Simulation summary

[DFT-HSE06] Sr₂Se₃ (I4₁md), at 4 GPa: theoretical E_gap = 1.1 eV
[DD-r²SCANH] CdMg₄S₄Se (I4̄m2), -3% biaxial strain in the (110) plane: theoretical E_gap = 4.6 eV
[HLE17] NbV3S10 (Pm): theoretical E_gap = 0.2 eV
[DFT-HSE06] MgTe (F4̄3m): theoretical E_gap = 3.3 eV [lab value: band gap = 3.6 eV]
[GW (G0W0 from r²SCAN)] spinel Sn3N4 (Fd-3m): theoretical E_gap = 1.5 eV [lab value: band gap = 1.55 eV (γ, spinel)]
[DFT (LDA)] Ti₃In (I4/mmm): theoretical E_gap = 0.0 eV
[DFT-HSE06] AgCuS (P63/mmc): theoretical E_gap = 0.0 eV [lab value: AgCuS (room-temperature orthorhombic (beta), Cmc21): band gap = 1.25 eV (powder, 300 K, diffuse reflectance)]
[r²SCAN+D3(BJ)-ATM] Cs₂H₂SeS (Pm): theoretical E_gap = 3.4 eV
[DFT-PBEsol] Ti₃VC₂Si₂ (P3m1): theoretical E_gap = 0.0 eV
[DFT-r2SCAN] CaCdZn₂Te₄ (R3m): theoretical E_gap = 1.3 eV
[DFT-HSE06] Na₂Pb₂S₃ (C2/m), +1.5% uniaxial strain along [001]: theoretical E_gap = 1.9 eV
[HISS] PtSeSO₈ (Cm), -1.6% biaxial strain in the (010) plane: theoretical E_gap = 4.6 eV
[DFT-HSE06] ordered Sn₀.₅Si₀.₅O₂ (Cmmm), +1% biaxial strain in the (010) plane: theoretical E_gap = 3.8 eV
[HSE12s] L12 MnNi3 (Pm-3m), +2% uniaxial strain along [110], other dimensions held: theoretical E_gap = 0.0 eV [lab value: unstrained MnNi3 (ordered fcc, Pm-3m): band gap = 0 eV (metallic, no gap)]
[DFT-HSE06] ZrTi2NbN4 (R3m): theoretical E_gap = 0.0 eV
[DFT-PBEsol] baddeleyite-type NbNO (P21/c): theoretical E_gap = 1.6 eV [lab value: NbNO (P21/c): band gap = 2.1 eV (film)]
[DFT-r2SCAN] Co₂NiGe₂ (R3m), at 4 GPa: theoretical E_gap = 0.0 eV
[TPSSh] YCuSe₂ (Pnma): theoretical E_gap = 2.0 eV
[DD-r²SCANH] SrMg₂PAs (P3m1), on the lattice of CaMg2PAs: theoretical E_gap = 2.1 eV
[DFT-HSE06] TiC (Immm), on the lattice of TiB: theoretical E_gap = 0.0 eV
[DFT-HSE06] PbGeSeTe (R3m), on the lattice of PbSnSeTe: theoretical E_gap = 1.1 eV
[DFT-HSE06] GaB₂N₃ (P3m1): theoretical E_gap = 3.9 eV
[DFT-HSE06] BeMg₃SeTe₂S (Cm): theoretical E_gap = 2.3 eV
[DFT-HSE06] Cu₂CaGeTe₄ (I4̄2m): theoretical E_gap = 1.4 eV